| compound | symmetry | system | method | remark | result | measured |
|---|---|---|---|---|---|---|
| PbSnSe$_{2}$ | R$\bar{3}$m, No. 166 | $\mathrm{Cl_{Se}}$ (next to 6 Pb), 1 in 16 | r²SCAN | - | substitution energy -0.2 eV | - |
| BaCrS$_{2}$ | P4/nmm, No. 129 | $\mathrm{La_{Ba}}$, 1 in 8 | r²SCAN+rVV10 | doubtful | net spin moment of the cell 0.128 μB; largest spin moment on one atom 3.363 μB | - |
| VW2CN2 | P-6m2 | neutral V vacancy, 24-atom cell, from the pure elements | BEEF-vdW | - | formation energy 2.4 eV | - |
| YCoSi | P4/nmm, No. 129 | $\mathrm{Si_{Co}}^{×}$, 24-atom cell | PBEsol | - | density of states within about 0.4 eV of the Fermi level 0.825 states/eV per atom; spin polarisation near the Fermi level 5.12 %; largest spin moment on one atom 0.133 μB | - |
| MgZr3Ti2 | P4/mmm | (110) surface, 4.3 Å film | r²SCAN+SOC | - | density of states within about 0.2 eV of the Fermi level 1.075 states/eV per atom | - |
| YbNiC2 | Amm2 | - | r²SCAN | 4f moments left out | density of states within about 0.4 eV of the Fermi level 0.134 states/eV per atom; largest spin moment on one atom 0.000 μB | - |
| spinel GeCu2O4 | I41/amd | - | r²SCAN | doubtful | lattice constant c 9.772 Å | a = 5.594, c = 9.362 Å (50 K, neutron powder diffraction) |
| (10$\bar{1}$1)-oriented Fe$_{2}$CoNi$_{2}$ surface | R$\bar{3}$m, No. 166 | 4.3 Å film | r²SCAN | - | surface energy 2.4 J/m2 | - |
| (101)-oriented PdNi$_{2}$Al$_{3}$ surface | P4/mmm, No. 123 | 11.1 Å film | HISS | - | calculated band gap 0.0 eV | - |
| AuGaSe$_{2}$ | Cc, No. 9 | $\mathrm{V_{Ga}}^{×}$, 32-atom cell | PBEsol | - | mean outward shift of the defect site's first shell of neighbours -0.249 Å; largest shift of a host atom 1.118 Å | - |
| TiSe$_{2}$ | - | $\mathrm{S_{Se}}$ in a sheet, 1 in 24 | r²SCAN | - | work function 5.4 eV | - |
| KSnH | Ama2, No. 40 | - | SCAN | - | calculated band gap 0.6 eV | - |
| (110)-oriented Ta$_{2}$W surface | Cmcm, No. 63 | 9.4 Å film | mBEEF | doubtful: it includes the strain energy of another functional's geometry | surface energy 3.2 J/m2 | - |
| KNbO$_{3}$ | Amm2, No. 38 | $\mathrm{Ru_{Nb}}$, 1 in 8 | r²SCAN+D3(BJ)-ATM | - | net spin moment of the cell 3 μB; largest spin moment on one atom 1.559 μB | - |
| (100)-oriented MnFe$_{2}$Ni surface | I4/mmm, No. 139 | 3.5 Å film | r²SCAN | - | work function 4.1 eV | - |
| (10$\bar{1}$0)-oriented Ti$_{3}$ZnN surface | P6$_{3}$/mmc, No. 194 | 19.6 Å film | LDA | doubtful: it includes the strain energy of another functional's geometry | surface energy 2.3 J/m2 | - |
| Mg$_{4}$Se$_{3}$O | Pm$\bar{3}$m, No. 221 | - | LAK | - | median energy of the optical transitions 7.191 eV | - |
| Na2TlPS4 | I-42m | neutral P-on-Na antisite, 32-atom cell, from the pure elements | r²SCAN+SOC | doubtful: it includes the strain energy of another functional's geometry | formation energy 4.7 eV | - |
| (010)-oriented Cs$_{4}$RuO$_{4}$ surface | C2/m, No. 12 | 9.9 Å film | PBEsol | - | largest spin moment on one atom 1.102 μB | - |
| CrPt5 | P4/mmm | - | PET-OMat-S (machine-learned potential) | - | bulk modulus 219 GPa | - |
| HfV2O7 | Pa-3 | - | HSE06 | - | calculated widest gap near the Fermi level 4.241 eV; calculated gap between filled and empty levels 4.241 eV | - |
| Ag$_{3}$Al | C2/c, No. 15 | - | HSE06 | - | density of states within about 0.2 eV of the Fermi level 0.228 states/eV per atom | - |
| (110)-oriented TiIrCoAl surface | P4mm, No. 99 | 6.4 Å film | MACE-MPA-0 (machine-learned potential) | - | surface energy 1.8 J/m2 | - |
| CaZnGe | P6$_{3}$/mmc, No. 194 | $\mathrm{Al_{Zn}}$, 1 in 8 | LDA | - | substitution energy 0.3 eV | - |